Calculated properties

Task: estimate the HISS result for the (001) surface plane of orthorhombic perovskite CaIrO₃ (slab thickness = 7.9 Å) (remark: doubtful: it includes the strain energy of another functional's geometry).
Answer: surface energy 1.81 J/m2

Task: estimate the r2SCAN+SOC result for In incorporated on the Mg sublattice in MgLaY (I4mm) (1 out of 9) (remark: doubtful: it includes the strain energy of another functional's geometry).
Answer: substitution energy -1.05 eV

Q: What does hybrid DFT (HSE06) give for the (100) surface plane of Sc₄TiAs₅ (I4/m) (slab thickness = 8.4 Å)?
A: The computed band gap is 0.00 eV.

Task: estimate the mTASK result for Pb incorporated on the Ti sublattice in gamma-TiAl (1 out of 16).
Answer: density of states within about 0.4 eV of the Fermi level 0.665 states/eV per atom

Task: estimate the DFT (PBEsol) result for inverse trirutile WV₂O₆.
Answer: density of states within about 0.4 eV of the Fermi level 0.571 states/eV per atom, spin polarisation near the Fermi level 42.51 % and largest spin moment on one atom 1.233 μB
When WV2O6 (P42/mnm) is measured, the ordered moment is 0.9 μB (for V, neutron powder diffraction).

Task: estimate the EAM (force field) result for Zr₂CoNi (P2₁/m) (remark: doubtful: it relaxed to a cell whose proportions differ from the given one's by over 8%; without LO-TO splitting).
Answer: top optical phonon 277 cm-1

Q: What does EAM (force field) give for WPt₅Cu₄ (P4/mmm)?
A: The bulk modulus is 195 GPa.

Q: What does HSE12s give for Ir substituting for Ge in Ti4Co7Ge6 (Im-3m) (1 in 12)?
A: The density of states within about 0.4 eV of the Fermi level is 0.294 states/eV per atom.

Q: What does r2SCAN+rVV10 give for Hg incorporated on the Ga sublattice in TaPd₉Ga₂ (P4/mmm) (1 out of 8) (remark: doubtful: it includes the strain energy of another functional's geometry)?
A: The substitution energy is 1.23 eV.

Task: estimate the SevenNet-l3i5 (machine-learned potential) result for V₄CrW (P2/m).
Answer: volume 13.4 Å³/atom

Task: estimate the DFT (PBEsol) result for Ir incorporated on the Bi sublattice (site 2 of 2) in rhombohedral BaBiO₃ (R-3) (1 out of 8).
Answer: substitution energy 1.12 eV

Task: estimate the DFT (LDA) result for the (001) surface plane of Rb₂SbF₅ (Cmcm) (slab thickness = 16.9 Å) (remark: doubtful: it includes the strain energy of another functional's geometry).
Answer: surface energy 0.34 J/m2

Q: What does DFT (PBEsol) give for ordered Sc₂Sn₀.₅Ge₀.₅O₂ (Cmmm) (remark: doubtful: the cell and its end members may not have kept one structure)?
A: The energy of mixing from Sc2SnO2 and Sc2GeO2 in the I4/mmm structure is 2.070 meV/atom.

Task: estimate the PET-MAD-S 1.6 (machine-learned potential) result for Mo2As2P (Imm2).
Answer: bulk modulus 136 GPa

Task: estimate the DFT (LDA) result for TiRuRhZn (F-43m).
Answer: density of states within about 0.2 eV of the Fermi level 0.817 states/eV per atom and mean Fermi velocity 3.391 10⁵ m/s

Q: What does HSE12s give for the (11-20) surface plane of BaZrP₂ (R-3m) (slab thickness = 7.8 Å) (remark: doubtful: this k-mesh is coarse for a metal)?
A: The electron affinity is 2.84 eV.